Computed values

Pt3TiSSe7 [#6], uniaxial strain ε = +1.6% along [010] by r2SCAN+D3(BJ) -> volume 21.4 Å³ per atom
In2Cs2Br3F3 [#160] by PET-MAD-S 1.6 (machine-learned potential) -> volume 28.7 Å³ per atom
ZnCoSiO4 [#74], +2% (100) biaxial strain by rigid-ion Morse (force field) -> volume 10.2 Å³ per atom
cubic perovskite RbGeI3 by r²SCAN -> volume 40.9 Å³ per atom [experiment: volume 43.07 Å³/atom (diffraction)]